Simulation summary

DFT (PBEsol) gives RbNaSeO4 (No. 82) (remark: without LO-TO splitting) a highest phonon wavenumber at q = 0 (without LO–TO splitting) of 851 1/cm.
DD-r2SCANH predicts that LaSeF (P63mc) has a calculated energy gap of 4.2 eV. When LaSeF (P4/nmm) is measured, the band gap is 2.3 eV (powder, diffuse reflectance).